DFT results

* NiAgBr6 [C2/m], on the lattice of PdAgBr6: mBEEF D(E) averaged from about 0.2 eV below to about 0.2 eV above EF 0.534 states/eV per atom
* scandium phosphide [P63/mmc, hexagonal]: RPA@r2SCAN enthalpy of formation -1.52 eV/atom; vs experiment: ScP (Fm-3m): formation enthalpy = -343 kJ/mol (298 K, Knudsen effusion at 1767-2209 K)
* Pb2Sc2O5 [P4/mmm, tetragonal], cell parameters taken from Ba2Sc2O5: r2SCAN+rVV10 hole effective mass (harmonic mean over directions) 0.735 m0
* SrNiIn [Pnma, orthorhombic]: MACE-MPA-0 (machine-learned potential) bulk modulus K 44 GPa
* germanium diselenide [Fdd2, orthorhombic], [100], [010] shear strain component = +3.6%: DFT (PBEsol) effective mass of electrons 1.91 m0
* NbCu2 [P6/mmm]: r2SCAN meta-GGA bulk modulus K 181 GPa
* Mn3Pd5 [P4/mmm], spins alternating (110) planes: BEEF-vdW net spin moment 0.00 Bohr magnetons per atom
* ordered Ta0.5Nb0.5S2 [R3m, rhombohedral]: HSE06+D3(BJ) atomic volume 17.8 Å3/atom
* magnesium metagermanate [Pnma, orthorhombic], cell parameters taken from MgSiO3: r2SCAN meta-GGA Hill-averaged shear modulus GH 171.6 GPa, isotropic Young's modulus in the Voigt–Reuss–Hill (VRH) scheme 442.8 GPa, Poisson's ratio (Hill) 0.291, speed of sound (longitudinal, polycrystalline) 9.897 km/s, vt (polycrystal) 5.376 km/s; vs experiment: unstrained MgGeO3 (ilmenite structure, R-3): longitudinal speed of sound = 7.97 km/s (polycrystal), transverse speed of sound = 4.21 km/s (polycrystal)
* MnZrO3 [R3c, rhombohedral], -0.75% isotropic strain within the (0001) plane: r2SCAN meta-GGA net spin moment 0.00 Bohr magnetons per atom
* Mn2GeCl6 [C2/m]: MVS (remark: doubtful) effective mass of electrons 1.81 m0
* wurtzite AlAs [P63mc]: PBE0@PBE calculated lowest direct bandgap 3.142 eV; vs experiment: AlAs (zincblende, F-43m): smallest direct gap = 3.14 eV (300 K, transmission)
* TiNbCo2Cu [P42/mnm]: HSE06 hybrid DFT (remark: doubtful: it includes the strain energy of another functional's geometry) enthalpy of formation 0.09 eV/atom
* Ti3SnSe3Te5 [P3m1, trigonal], cell parameters taken from Ti3VSe3Te5: HSE06 hybrid DFT D(E) averaged from about 0.4 eV below to about 0.4 eV above EF 0.245 states/eV per atom
* NpB2C [R-3m, rhombohedral]: DFT-LDA D(E) averaged from about 0.4 eV below to about 0.4 eV above EF 1.294 states/eV per atom, electron spin polarization in an energy window around EF 63.00 %, largest single-site spin moment (m_max) 2.696 μ_B; vs experiment: ordered moment = 1.05 μB (for Np, 4 K, 237Np Mössbauer spectroscopy)
* W3Pt [Pm-3n], +2% biaxial strain in the (001) plane: r2SCAN meta-GGA calculated density 19.11 g/cc, mean nearest-neighbour distance 2.590 Å, minimum distance from Pt to its nearest neighbors 2.794 Å, longest Pt–X distance (X = first-shell neighbor) 2.856 Å, out-of-plane strain normal to (001) -1.060 %